With GGA-PBE, we obtain for ZrMoN2 in P-3m1 a volume per atom of 11 A^3/atom.
Calculations on Ga5P2As3 in I-4m2 (-2.4% biaxial strain in the (001) plane) with GFN1-xTB (tight binding) yield a volume per atom of 23 A^3/atom.
Calculations on Ga$_2$AlNAs$_2$ in I-4m2 with r²SCAN yield a volume per atom of 18 A^3/atom.
When WSi2 (I4/mmm) is measured, the volume is 13.48 Å³/atom (diffraction). With GGA-PBEsol, we obtain for tungsten disilicide in Fm-3m a volume per atom of 17 A^3/atom.
Calculations on Fe$_2$Co$_3$Ni$_3$ in Pmmm ((001) plane strained biaxially by +4.5%) with MEAM (force field) yield a volume per atom of 12 A^3/atom.
With r²SCAN, we obtain for HgZn$_2$SeTe$_2$ in P3m1 ((10-10) plane strained biaxially by +1.5%) a volume per atom of 29 A^3/atom.
Experimentally, unstrained Rb2WO4 (C2/m) has a volume of 20.38 Å³/atom (diffraction). With PET-MAD-S 1.6+D3(BJ) (machine-learned potential), we obtain for rubidium tungstate in C2/m ((001) plane strained biaxially by +1.5%) a volume per atom of 20 A^3/atom.
With GGA-PBE, we obtain for Ge5Si in P3m1 (at 0.5 GPa) a volume per atom of 23 A^3/atom.
With MACE-MPA-0 (machine-learned potential), we obtain for Ge$_2$CSe$_6$ in C222 (remark: doubtful: it relaxed to a cell whose proportions differ from the given one's by over 8%) a volume per atom of 33 A^3/atom.
As measured, Bi2O3 (P-421c) has a volume of 16.91 Å³/atom (diffraction). Calculations on Bi2O3 in Fdd2 with PET-OMAD-S (machine-learned potential) yield a volume per atom of 16 A^3/atom.
Calculations on ZrWN2 in P-6 (-1.5% biaxial strain in the (10-10) plane) with LAK yield a volume per atom of 12 A^3/atom.
With MACE-MPA-0 (machine-learned potential), we obtain for Ge3Si3N8 in Cc (at 10 GPa) a volume per atom of 11 A^3/atom.
Calculations on MnPdPt$_3$Ni$_3$ in P4mm with SevenNet-l3i5 (machine-learned potential) yield a volume per atom of 14 A^3/atom.
With GGA-PBEsol, we obtain for LaYLu$_2$O$_6$ in Pm (uniaxial strain ε = -2% along [100]) a volume per atom of 14 A^3/atom.
With GGA-PBE, we obtain for ScInAl$_2$N$_4$ in P2/m ((001) plane strained biaxially by +1%) a volume per atom of 11 A^3/atom.
Calculations on Ag$_2$PtGa in F-43m with r²SCAN yield a volume per atom of 16 A^3/atom.